First-principles data

compound & space group & system & theory & remark & result & measured \\
\hline
Na$_2$CaGe & Fm$\bar{3}$m & - & SCAN & - & calculated smallest direct gap 0.296 eV & - \\
Pt$_2$FeNi$_2$Si$_2$ & C2/m & ↑↑↓ spin order & DFT-PBEsol & - & largest spin moment on one atom 1.829 μB; density of states within about 0.4 eV of the Fermi level 0.789 states/eV per atom; spin polarisation near the Fermi level -11.04 % & - \\
PdPt$_3$Se$_8$ & R$\bar{3}$ & +2.4% (0001) biaxial strain & r2SCAN+SOC & - & density of states within about 0.4 eV of the Fermi level 0.630 states/eV per atom & - \\
CoPd$_4$ & I4/m & alternating spin-up and spin-down (110) planes & DFT-r2SCAN & doubtful: it includes the strain energy of another functional's geometry & energy relative to the ferromagnetic start 297.2 meV per Co atom & - \\
rock salt AlP & - & - & MACE-MPA-0 (machine-learned potential) & - & longitudinal speed of sound in a polycrystal 7.461 km/s; transverse speed of sound in a polycrystal 4.164 km/s; elastic Debye temperature 545.0 K & AlP (F-43m): Debye temperature 687 K (300 K) \\
HgAs$_2$ & Pna2$_1$ & - & DFT (LDA) & - & calculated smallest direct gap 0.293 eV & - \\
Y$_3$CoAlS$_7$ & P6$_3$ & - & DFT-HSE06 & doubtful: the run may have ended in a false, metastable or unconverged electronic or spin state & largest spin moment on one atom 1.152 μB & - \\
LiVPtZn & F$\bar{4}$3m & lattice fixed to that of LiNbPtZn & DFT (LDA) & - & longitudinal speed of sound in a polycrystal 4.457 km/s; transverse speed of sound in a polycrystal 2.481 km/s; elastic Debye temperature 342.2 K & - \\
Ag$_7$AuAl$_2$Sb & Cm & - & DFT-r2SCAN & - & calculated band gap 0.00 eV & - \\
ST12 Ge & - & (001) biaxial strain, ε$_∥$ = +1%, ε$_⊥$ = 0 & DFT-PBEsol & doubtful: the gap is so narrow that the bands may be inverted & hole mass (harmonic mean over directions) 0.256 m_e & unstrained Ge (Fd-3m): hole mass 0.3 m_e (density-of-states) \\
Ir$_2$Ni$_2$Ge$_3$Si & Pm & +3% (010) biaxial strain & DFT-r2SCAN & - & lattice constant a 5.402 Å; lattice constant b 3.424 Å; lattice constant c 6.328 Å; density 10.61 g/cm³; mean distance to the nearest neighbour 2.411 Å; shortest distance from Si to its first shell of neighbours 2.389 Å & - \\
gamma-GeTe & - & at 1 GPa & r2SCAN+rVV10 & doubtful: the cell's symmetry or starting geometry may have kept it from a lower structure & volume 25.8 Å³ per atom & GeTe (Fm-3m) at ambient pressure: volume 27.16 Å³/atom (diffraction) \\
W$_2$Ru$_5$Ni & Amm2 & +2% (001) biaxial strain & PET-MAD-S 1.6 (machine-learned potential) & - & energy relative to the unstrained cell 15.43 meV/atom; mean in-plane stress, positive in tension 8.866 GPa & - \\
Nb4W5Mo & P4/mmm & - & PET-OMat-S (machine-learned potential) & without LO-TO splitting & top optical phonon 258 cm⁻¹ & - \\
SrOsF$_6$ & R$\bar{3}$m & - & DFT-HSE06 & - & volume 13.7 Å³ per atom & - \\
Pb$_2$CdSnTe$_4$ & Cmme & - & BEEF-vdW & - & calculated band gap 0.00 eV & - \\
InAlSb$_2$ & P3m1 & - & DFT-r2SCAN & - & volume 32.3 Å³ per atom & - \\
Rb$_2$Ag$_2$HfTe$_4$ & C2/m & - & DFT-PBEsol & doubtful: it includes the strain energy of another functional's geometry & energy of formation -0.71 eV per atom & - \\
Mn$_3$As$_2$O$_8$ & P$\bar{1}$ & - & DFT-PBEsol & not the ground state & largest spin moment on one atom 4.189 μB & - \\
Zr$_5$Se$_8$Te$_2$ & P3m1 & -1% (0001) biaxial strain & DFT-HSE06 & - & density of states within about 0.4 eV of the Fermi level 0.150 states/eV per atom & - \\
Hf$_5$C$_4$N & Immm & - & DFT-PBEsol & - & energy of formation -1.23 eV per atom & - \\
InAl$_2$As$_3$ & Imm2 & +2% uniaxial deformation along [001], cell otherwise fixed & DFT-PBEsol & - & hole mass (harmonic mean over directions) 0.152 m_e; energy relative to the unstrained cell 2.900 meV/atom; uniaxial stress, positive in tension 1.905 GPa & - \\
YScZnIn & P42/mmc & - & DFT-HSE06 & doubtful: it includes the strain energy of another functional's geometry & energy relative to the F-43m order 18.67 meV/atom & - \\
AlCu$_{11}$ & C2/m & - & r2SCAN+rVV10 & - & energy of formation -0.06 eV per atom & - \\